DFT results

zinc-blende gallium arsenide (F-43m), -0.8% biaxial strain in the (001) plane
functional: DFT-PBE
remark: without LO-TO splitting
highest optical phonon frequency at Γ: 256 1/cm
observed: unstrained GaAs (F-43m): highest zone-centre phonon 269.1 cm⁻¹ (polycrystal, 295 K, micro-Raman)